First-principles data

Compound	Space group	Method	Remark	Result	lab value
Pd2Si	I4/mmm	PET-OMat-S (machine-learned potential)	doubtful	shear modulus (Hill average) 34.63 GPa; Young's modulus (Hill average) 96.76 GPa; elastic constant C11 204.0 GPa; elastic constant C12 125.6 GPa; elastic constant C13 138.4 GPa; elastic constant C33 195.6 GPa	-
CrTaO4	Cmcm	SevenNet-0 (machine-learned potential)	-	shear modulus (Hill average) 34.65 GPa; Young's modulus (Hill average) 91.96 GPa; Poisson's ratio (Hill average) 0.327; longitudinal speed of sound in a polycrystal 4.665 km/s; transverse speed of sound in a polycrystal 2.366 km/s; elastic Debye temperature 333.5 K	CrTaO4 (alloy, P42/mnm): shear modulus = 107 GPa, Young's modulus = 268 GPa
quartz-type aluminum arsenate	-	SevenNet-l3i5 (machine-learned potential)	-	shear modulus (Hill average) 24.14 GPa; Young's modulus (Hill average) 57.38 GPa; elastic constant C11 51.53 GPa; elastic constant C12 14.52 GPa; elastic constant C13 17.73 GPa; elastic constant C33 79.60 GPa	-
InS	Fm-3m	MACE-MPA-0 (machine-learned potential)	-	shear modulus (Hill average) 17.56 GPa; Young's modulus (Hill average) 47.43 GPa; elastic constant C11 91.06 GPa; elastic constant C12 33.74 GPa; elastic constant C44 12.51 GPa	-
wurtzite gallium nitride	No. 186	PET-MAD-S 1.6 (machine-learned potential)	-	shear modulus (Hill average) 109.6 GPa; Young's modulus (Hill average) 275.5 GPa; elastic constant C11 348.2 GPa; elastic constant C12 126.0 GPa; elastic constant C13 92.10 GPa; elastic constant C33 381.6 GPa	shear modulus = 120 GPa (isotropic average), Young's modulus = 294 GPa, C11 = 374 GPa (wurtzite), C12 = 145 GPa (wurtzite), C13 = 110 GPa (wurtzite, 298 K), C33 = 398 GPa (wurtzite, single crystal, bulk)
LiRhIn$_{2}$	No. 225	PET-OMAD-S (machine-learned potential)	-	shear modulus (Hill average) 37.94 GPa; Young's modulus (Hill average) 100.8 GPa; elastic constant C11 118.5 GPa; elastic constant C12 87.44 GPa; elastic constant C44 67.98 GPa; Poisson's ratio (Hill average) 0.328	-
cubic perovskite lead titanate	-	LDA	-	shear modulus (Hill average) 105.1 GPa; Young's modulus (Hill average) 269.3 GPa; elastic constant C11 347.3 GPa; elastic constant C12 133.8 GPa; elastic constant C44 104.0 GPa	C11 = 234 GPa (cubic paraelectric, 783 K), C44 = 62 GPa (cubic paraelectric, 783 K); PbTiO3 (P4mm): Young's modulus = 81 GPa (298 K)
InAlNSb	No. 160	PET-OMat-S (machine-learned potential)	-	shear modulus (Hill average) 22.60 GPa; Young's modulus (Hill average) 60.51 GPa; elastic constant C11 90.23 GPa; elastic constant C12 52.53 GPa; elastic constant C13 36.90 GPa; elastic constant C33 131.9 GPa	-
Pb$_{5}$SnS$_{3}$Se$_{3}$	No. 8	PET-MAD-S 1.6 (machine-learned potential)	-	shear modulus (Hill average) 23.89 GPa; Young's modulus (Hill average) 61.77 GPa; Poisson's ratio (Hill average) 0.293; longitudinal speed of sound in a polycrystal 3.319 km/s; transverse speed of sound in a polycrystal 1.797 km/s; elastic Debye temperature 197.0 K	-
In$_{3}$Al$_{2}$P$_{5}$	No. 160	MACE-MPA-0 (machine-learned potential)	-	shear modulus (Hill average) 34.68 GPa; Young's modulus (Hill average) 90.92 GPa; elastic constant C11 135.8 GPa; elastic constant C12 57.00 GPa; elastic constant C13 46.98 GPa; elastic constant C33 147.3 GPa	-
YSc2InN4	Pmm2	PET-OMAD-S (machine-learned potential)	-	shear modulus (Hill average) 117.1 GPa; Young's modulus (Hill average) 288.8 GPa; Poisson's ratio (Hill average) 0.233; longitudinal speed of sound in a polycrystal 7.554 km/s; transverse speed of sound in a polycrystal 4.456 km/s; elastic Debye temperature 636.7 K	-
wurtzite SiGe	P63mc	GFN1-xTB (tight binding)	-	shear modulus (Hill average) 38.04 GPa; Young's modulus (Hill average) 97.74 GPa; energy relative to the Imm2 structure 25.35 meV/atom; Poisson's ratio (Hill average) 0.285; Vickers hardness (empirical estimate) 5.744 GPa	-